DFT results

D019 Ti3Al, at 3 gigapascals / MS2 / theoretical band gap: 0.0 eV [experiment: Ti3Al (P63/mmc) at ambient pressure: band gap 0 eV (metallic, no gap)]
Y3Tl2Zn (P-3m1) / PET-OMAD-S (machine-learned potential) / energy of formation: -0.4 eV per atom
bct Sn (I4/mmm) / r2SCAN meta-GGA / density of states within about 0.4 eV of the Fermi level: 0.508 states/eV per atom
hexagonal LiO, at 6 gigapascals / DFT (PBEsol) / lowest optical phonon at the zone centre (negative if imaginary): 152.9 cm⁻¹ / mean lattice thermal conductivity at 300 K: 10.10 W/(m K) / lattice thermal conductivity across the c axis at 300 K: 11.38 W/(m K) / lattice thermal conductivity along the c axis at 300 K: 7.546 W/(m K) / mean lattice thermal conductivity at 300 K with a single isotope of each element: 10.22 W/(m K)
LiLa (P4/mmm) / DFT (PBEsol) / bulk modulus: 25 GPa
LiGa (Fd-3m) / r2SCAN meta-GGA / volume: 15 Å³ per atom [experiment: volume 14.67 Å³/atom (diffraction)]
InAlP2 (P-4m2) / GW (G0W0@PBE) / theoretical smallest direct gap: 2.453 eV [experiment: Al0.5In0.5P (alloy, F-43m): smallest direct gap 2.61 eV (film, 6e+17 carriers per cm³, p-type cladding layer in laser structure, photoreflectance)]
B1 SrTe / DFT (PBEsol) / longitudinal speed of sound in a polycrystal: 3.622 km/s / transverse speed of sound in a polycrystal: 2.101 km/s / elastic Debye temperature: 209.8 K
β-cristobalite SiO2 (I-42d) / PET-OMAD-S (machine-learned potential) / volume: 15 Å³ per atom [experiment: SiO2 (P3221): volume 12.56 Å³/atom (298 K, diffraction)]
TiAl (P-3m1) / DFT (PBEsol) / resistivity from phonons at 300 K (in the basal plane): 34.34 μΩ cm / resistivity from phonons at 300 K (along c): 105.6 μΩ cm / electron-phonon coupling constant λ: 0.664 / electrons' mean free path at 300 K: 2.970 nm [experiment: TiAl (P4/mmm): resistivity 31 μΩ cm (295 K); TiAl (phase not stated): resistivity 48.5 μΩ cm (fused sample)]
ordered Mg0.5Zn0.5Se (P3m1) / GW (G0W0@PBE) / theoretical smallest direct gap: 2.876 eV
TiTaAl2 (I4/mmm) / DFT (PBEsol) / energy of formation: -0.3 eV per atom